DFT results

Sc2Te3, sheet, -2% uniaxial strain along a shortest lattice vector | PET-MAD-S 1.6 (machine-learned potential) (remark: without LO-TO splitting) | highest optical phonon frequency at Γ: 255 cm⁻¹
Ba3O2S in I4/mmm | PBEsol (remark: doubtful) | orientationally averaged effective hole mass (harmonic average): 0.843 m_0
InAlPAs in R3m, -2% biaxial strain in the (10-10) plane | PBEsol | atomic volume: 23.5 Å³ per atom
Ruddlesden-Popper Sr2ZrO4 in I4/mmm, +0.5% uniaxial strain along [110] | PBEsol | computed band gap: 3.17 eV
tetragonal Mg$_{3}$MnTe$_{4}$ in P$\bar{4}$m2, biaxially strained by +2.25% in the (001) plane | PBE | a-axis lattice constant: 4.664 Å | lattice constant c: 12.50 Å | density ρ: 3.897 g/cc | average nearest-neighbor distance ⟨d$_{NN}$⟩: 2.796 Å | smallest first-neighbour distance of magnesium: 2.826 Å | first-shell Mg bond distance (max.): 2.832 Å
rhombohedral LiAu in R$\bar{3}$m | PBEsol | atomic volume: 15.2 Å³ per atom
monoclinic Hf$_{4}$ZrW$_{3}$C$_{8}$ in Cm, biaxially strained by +2.4% in the (001) plane | PBEsol | atomic volume: 11.8 Å³ per atom
hexagonal Au$_{2}$AlSn in P$\bar{6}$m2, ε_[0001] = -1.5%, uniaxial | PBEsol | lowest zone-center optical phonon frequency (negative if imaginary): 45.53 cm⁻¹
orthorhombic ordered Ba$_{0.75}$Sr$_{0.25}$Si$_{2}$ in Cmmm, biaxially strained by -1.6% in the (001) plane | PBE | computed band gap: 0.00 eV
tetragonal ordered Hf$_{0.5}$Zr$_{0.5}$N in P4/mmm | r2SCAN | Debye temperature Θ$_{D}$ from the average sound velocity: 580.4 K
triclinic Ga$_{6}$As$_{3}$PSb$_{2}$ in P1, biaxially strained by -1.5% in the (001) plane | PET-OMat-S (machine-learned potential) | elastic strain energy: 4.894 meV atom⁻¹ | half-trace of the in-plane stress tensor (compression negative): -2.104 GPa
cubic Pt$_{3}$Li in Pm$\bar{3}$m | PBEsol (remark: doubtful) | ⟨v$_{F}$⟩: 5.164 10⁵ m/s
monoclinic BaLaBi$_{2}$Sb$_{2}$ in Cm | PBE | electronic DOS in a window of about ±0.2 eV centered on the Fermi energy: 0.633 states/eV per atom
monoclinic BaMgF$_{2}$Br$_{2}$ in Cm | RPBE (remark: doubtful) | orientationally averaged effective hole mass (harmonic average): 1.253 m_0
demicheleite-(Cl) (BiSCl), ε_[010] = +1%, uniaxial | PBE+D3(BJ) | elastic strain energy: 0.380 meV atom⁻¹ | applied uniaxial stress (σ > 0 for tension): 0.544 GPa
MnMg3SeTe3 in Amm2, at 4 GPa | PBEsol | computed band gap: 0.95 eV
rhombohedral ordered Ta$_{0.5}$Nb$_{0.5}$C in R$\bar{3}$m | SevenNet-l3i5 (machine-learned potential) | heat of formation: -0.58 eV atom⁻¹
ZrMoN2 in P-6m2, -2% biaxial strain in the (10-10) plane | PBEsol | computed band gap: 0.00 eV
monoclinic NaSb in P2$_{1}$/c, biaxially strained by -1.6% in the (100) plane | r2SCAN | atomic volume: 29.2 Å³ per atom [measured: unstrained NaSb (P21/c): volume = 29.80 Å³/atom (diffraction)]
rhombohedral PtNi$_{3}$Al$_{4}$ in R3 | MACE-MPA-0 (machine-learned potential) | atomic volume: 13.0 Å³ per atom
orthorhombic Li$_{2}$CdCoF$_{7}$ in Ima2 | PBE+U | largest single-site spin moment (m$_{max}$): 3.270 μB
monoclinic AlGaV$_{2}$Se$_{8}$ in C2, biaxially strained by -1.5% in the (001) plane | CHGNet 0.3.0 (machine-learned potential) (remark: doubtful: it relaxed to a cell whose proportions differ from the given one's by over 8%) | elastic strain energy: 0.598 meV atom⁻¹ | half-trace of the in-plane stress tensor (compression negative): -0.253 GPa
hexagonal MoReTe$_{4}$ in P$\bar{6}$m2 | PBE | density of states at the Fermi level: 0.510 states/eV per atom | degree of spin polarisation around E$_{F}$: 61.13 % | largest single-site spin moment (m$_{max}$): 0.757 μB
AgAuB2C2 in P-3m1, No. 164, biaxial ε_∥ = -3%, (0001) plane | rev-vdW-DF2 | electronic DOS in a window of about ±0.2 eV centered on the Fermi energy: 0.246 states/eV per atom | elastic strain energy: 43.32 meV atom⁻¹ | half-trace of the in-plane stress tensor (compression negative): -22.01 GPa